Calculated properties

MACE-MPA-0 (machine-learned potential) run on LuNi (Pnma) finished: ΔHf = -0.53 eV/atom; vs lab value: formation enthalpy = -95 kJ/mol (give or take 0.023, by high-temperature direct synthesis calorimetry)
GGA-PBEsol run on ScPtSn (P63mc, hexagonal) finished: ΔHf = -0.99 eV/atom
HSE run on Hg2ZnSTe2 (Cm, monoclinic) finished: ΔHf = -0.37 eV/atom
PET-MAD-S 1.6 (machine-learned potential) run on SnAsTe3 (R3m, rhombohedral), free-standing 2D crystal, 1L (remark: doubtful: it includes the strain energy of another functional's geometry) finished: ΔHf = -0.09 eV/atom
GAM run on AgIn8 (I4/mmm, tetragonal) (remark: doubtful: it includes the strain energy of another functional's geometry) finished: ΔHf = 0.02 eV/atom
r²SCAN run on CdZn2O3 (Cc, monoclinic) finished: ΔHf = -1.46 eV/atom
optPBE-vdW run on Pd6Ga6Al2Cd (R-3, rhombohedral) finished: ΔHf = -0.51 eV/atom
HSE run on ScRhAs (P-62m, hexagonal) (remark: doubtful: it includes the strain energy of another functional's geometry) finished: ΔHf = -1.35 eV/atom
GGA-PBEsol run on Rh2S3 (Pbcn, orthorhombic) finished: ΔHf = -0.61 eV/atom; vs lab value: formation enthalpy = -262.8 kJ/mol (298 K)
GGA-PBEsol run on NaBaSrO6At (F-43m, cubic) finished: ΔHf = -1.78 eV/atom
HSE run on Ti5In4 (I4/mmm, tetragonal) (remark: doubtful: it includes the strain energy of another functional's geometry) finished: ΔHf = -0.15 eV/atom
HSE run on ZrTiSn (P-62m, hexagonal) (remark: doubtful: it includes the strain energy of another functional's geometry) finished: ΔHf = -0.51 eV/atom
GGA-PBEsol run on SrAu4In (F-43m, cubic) finished: ΔHf = -0.42 eV/atom
SOGGA run on V3Mo2Pd (P4/mmm, tetragonal) (remark: doubtful: it includes the strain energy of another functional's geometry) finished: ΔHf = -0.10 eV/atom
MACE-MPA-0 (machine-learned potential) run on Ca3SnPb2Hg3O6Cl6 (Cm) finished: ΔHf = -1.64 eV/atom
MACE-MPA-0 (machine-learned potential) run on CaMg2Ir (Cmcm, orthorhombic) finished: ΔHf = -0.36 eV/atom
r²SCAN run on Mn2Co21B6 (Fm-3m, cubic) finished: ΔHf = -0.14 eV/atom
GGA-PBEsol run on D024 ZrPt3 (P63/mmc, hexagonal) finished: ΔHf = -1.07 eV/atom; vs lab value: formation enthalpy = -552 kJ/mol (298 K)
MS1 run on HfTiSnS6 (R3, rhombohedral), free-standing 2D crystal, 1L (remark: doubtful: it includes the strain energy of another functional's geometry) finished: ΔHf = -1.08 eV/atom
PET-OMat-S (machine-learned potential) run on HgAuCu4Sb2S8 (Amm2, orthorhombic) finished: ΔHf = -0.14 eV/atom
r²SCAN run on HfTiS2Se2 (Pm), sheet, 1 layer (remark: doubtful: it includes the strain energy of another functional's geometry) finished: ΔHf = -1.52 eV/atom
r²SCAN+rVV10 run on Ge2SbSe3 (P21/m) finished: ΔHf = -0.15 eV/atom
r²SCAN+rVV10 run on Pt5Ni4 (C2/m, monoclinic) finished: ΔHf = -0.08 eV/atom
GGA-PBEsol run on PtPd2In (P4/mmm) finished: ΔHf = -0.42 eV/atom